DFT results

Formula, Space group, Case, Functional, Remark, Result, measured
Si2GeSn, P-6m2, -1.2% biaxial strain in the (0001) plane, PET-MAD-S 1.6 (machine-learned potential), -, volume 24 Å3/atom, -
HfNbN2, "Cm, #8", -, r2SCAN meta-GGA, -, formation enthalpy -1.6 eV atom⁻¹, -
antiperovskite Sr3SnO, "Pm-3m, #221", -3% uniaxial strain parallel to [110], PBE+D3(BJ), -, energy difference ΔE with respect to the unstrained lattice 7.472 meV/atom; applied uniaxial stress (σ > 0 for tension) -3.051 GPa, -
TiMoSe2S2, "P-6m2, #187", -3% (0001) biaxial strain, GFN1-xTB (tight binding), doubtful: it relaxed to a cell whose proportions differ from the given one's by over 8%, volume 18 Å3/atom, -
TaMoS4, "Pm, #6", -2.4% (001) biaxial strain, DFT-LDA, -, calculated electronic band gap 0.0 eV, -
SrCl2, "Pnnm, #58", -, DFT (PBEsol), -, volume 33 Å3/atom, SrCl2 (Fm-3m): volume = 28.23 Å³/atom (diffraction)
MgZn5S4Te2, "P3m1, #156", +3% (0001) biaxial strain, PET-OMAD-S (machine-learned potential), -, energy difference ΔE with respect to the unstrained lattice 13.62 meV/atom; average in-plane stress (σxx + σyy)/2 (tensile > 0) 3.066 GPa, -
Ga2PAs, "Cm, #8", -1.6% uniaxial strain parallel to [001], MACE-MPA-0 (machine-learned potential), -, volume 22 Å3/atom, -
RbMnH3, "Pm-3m, #221", -, PBE0, -, calculated electronic band gap 4.0 eV, -
Ba2SrHf3O9, "P4/mmm, #123", -, SevenNet-l3i5 (machine-learned potential), -, C44 84.35 GPa; Poisson's ratio (Voigt–Reuss–Hill average) 0.247; longitudinal sound velocity vl (polycrystalline) 6.055 km/s; polycrystalline transverse sound velocity 3.508 km/s; Debye temperature from elastic wave velocities 473.9 K, -
NiAgIn, "P3m1, #156", -, DFT (PBEsol), -, volume 16 Å3/atom, -
WMoTe4, "P-6m2, #187", +1% (0001) biaxial strain, optB88-vdW, -, energy difference ΔE with respect to the unstrained lattice 2.619 meV/atom; average in-plane stress (σxx + σyy)/2 (tensile > 0) 1.363 GPa, -